First-principles data

formula  space group  case  method  volume [Å³/atom]  lab value
Ti3Ru2CoAl3  P-62m  -  MACE-MPA-0 (machine-learned potential)  15  -
AlIn2GaTe2SeS  Cm  -  HSE06+D3(BJ)  29  -
AgCd2GaTe4  I-42m  -  DFT-HSE06  33  -
chalcopyrite copper aluminum sulfide  -  -  Hartree-Fock  21  volume = 18.57 Å³/atom (diffraction)
Cs5AuO2Te  P4/mmm  -  DFT-PBEsol  38  -
Sn3Ge6Si  R3m  -  DFT-PBEsol  26  -
CsScO2  P4/nmm  -  DFT-r2SCAN  19  -
MgZrIrTl  F-43m  -  PET-OMat-S (machine-learned potential)  19  -
WPd2  I4/mmm  -  DFT-r2SCAN  15  -
HfZrAg2  P4mm  -  LAK  21  -
zinc silicon nitride (ZnSiN2)  I-42d  -0.5% biaxial strain in the (001) plane  DFT-PBEsol  10  -
LaAu2Si2  I4/mmm  -  SOGGA  19  volume = 19.15 Å³/atom (diffraction)
TiW2Ir  P4_2/mmc  -  PET-OMat-S (machine-learned potential)  16  -
Hf3Nb5Ru4  I4/mmm  -  SevenNet-l3i5 (machine-learned potential)  18  -
TiMoSb  I4mm  -  r2SCAN+SOC  17  -
Sr3BAsO3  P6_3/mmc  -  DFT-PBEsol  19  -
Nb6C3N  R3  -  MACE-MPA-0 (machine-learned potential)  13  -
AlB2P2As  Imm2  -  rSCAN  15  -
NaClF2  P6_3/mmc  -  DFT-r2SCAN  17  -
AuCrS2  R-3m  -1% biaxial strain in the (10-10) plane  r2SCAN50  19  unstrained AuCrS2 (R3m): volume = 18.78 Å³/atom (diffraction)
Zn6S5Se  C2/m  -  DFT-r2SCAN  17  -
VRh  Cmmm  -  DFT-r2SCAN  13  VRh (P4/mmm): volume = 13.58 Å³/atom (diffraction)
BaSr2Ca3Si2Cl4  C2  -  DFT-HSE06  30  -
Zr3Ti3Ge2As  P-62m  +2% biaxial strain in the (0001) plane  HISS  18  -
TaV2Ge6  C222  -  DFT-r2SCAN  15  -
YTeI  P4/nmm  -  DFT-r2SCAN  32  -
In5PAs4  I-4m2  -1.2% biaxial strain in the (001) plane  DFT-r2SCAN  28  -
Ta3Sn  Pm-3n  -3.6% biaxial strain in the (001) plane  HSE12s  18  unstrained Ta3Sn (Pm-3n): volume = 18.36 Å³/atom (diffraction)
WNi3  P6_3/mmc  -  r2SCAN+rVV10  12  -
AlGaN2  Pmc2_1  -  DFT-PBEsol  11  -
YRu2GaSi  I4mm  -  AM05  17  -
brookite TiO2  Pbca  +0.8% uniaxial strain along [001]  DFT-PBEsol  11  unstrained TiO2 (Pbca): volume = 10.72 Å³/atom (diffraction)